HfZn3 in Pm-3m was studied in DFT (r2SCAN), where its bulk elastic modulus equals 113 GPa.
Nd₄Zr₃TiO₁₄ in R3̄m, No. 166 was studied in hybrid DFT (HSE06) (remark: 4f levels left out), where its calculated lowest direct bandgap equals 4.90 eV.
CuCd2InS4 in Pmn21 was studied in DD-r²SCANH with spin-orbit coupling, where its calculated electronic band gap equals 1.64 eV.
The (101) surface of TaRhGe in Pnma was studied in DFT (r2SCAN), where its surface energy γ equals 2.38 J m⁻².
Zn₄Sn₃RuP₁₆O₄₈ in P1, No. 1 was studied in DFT (r2SCAN), where its volumetric mass density equals 3.52 g/cm^3, its energy above the lowest-energy combination of other phases equals 97 meV/atom and its energy of cohesion equals 5.04 eV per atom.
Within G0W0@r²SCAN, HgCd4Te5 in I-4 is found to have a calculated G₀W₀ quasiparticle band gap of 1.38 eV. Measurements on HgCd4Te5 (alloy, F-43m) find a band gap of 1.05 eV (300 K, optical transmission).
NaInGeSe₄ in P2₁/c, No. 14 was studied in r²SCAN+rVV10, where its shear modulus equals 8 GPa and its Young's modulus equals 21 GPa.
Within G0W0@r²SCAN, AcPtI in P3̄m1, No. 164 (start: r²SCAN) is found to have a minimum direct gap from r²SCAN-based G₀W₀ of 1.26 eV and a minimum direct gap minus fundamental gap from G0W0 on top of r2SCAN of 0.17 eV.
Sr₇Pa₄WF₄₄ in P1, No. 1 was studied in DFT (r2SCAN), where its formation enthalpy equals -3.66 eV per atom.
Within DFT (r2SCAN), ScReAl in Imma, No. 74 is found to have a volumetric mass density of 8.36 g/cm^3, an energy above the lowest-energy combination of other phases of 18 meV/atom, an energy of cohesion of 5.47 eV per atom and a total density of states (TDOS) at EF of 0.67 per eV per atom.
Interstitial Zn in Nb2Te3 in C2/m was studied in r²SCAN+rVV10, where its binding energy for single-Zn insertion equals -0.93 eV, its insertion voltage for a single Zn atom equals -0.47 V, its relaxation volume of one Zn interstitial equals 43.8 Å³ and its Δμ_tot of the cell upon incorporation of a single Zn atom equals 0.00 μ_B.
The (1 0 0) facet of Zn₃BeSe₄ in P4̄3m, No. 215 was studied in DFT (r2SCAN) (remark: on (100), next to Se and Zn), where its DFT-r2SCAN reaction barrier for H₂ dissociation starting from the free molecule and clean surface equals 0.99 eV, its E_ads(dissociated H₂, adjacent fragments, r2SCAN) equals 0.59 eV and its r2SCAN transition-state energy for H₂ dissociation equals 0.99 eV.
BiInS₂ in P2₁/m, No. 11 was studied in DFT (r2SCAN), where its formation enthalpy equals -0.55 eV per atom.
Within DFT (r2SCAN), Ni3Ir2 in I4/mmm is found to have a bulk elastic modulus of 264 GPa.
Ag₈MoSb₇S₈ in P1, No. 1 was studied in r²SCAN+rVV10, where its bulk elastic modulus equals 34 GPa.
Within DFT (r2SCAN), Mg₄Rh₇As₆ in Im3̄m, No. 229 is found to have a volumetric mass density of 7.96 g/cm^3, an energy above the lowest-energy combination of other phases of -72 meV/atom, an energy of cohesion of 4.36 eV per atom and a total density of states (TDOS) at EF of 0.33 per eV per atom.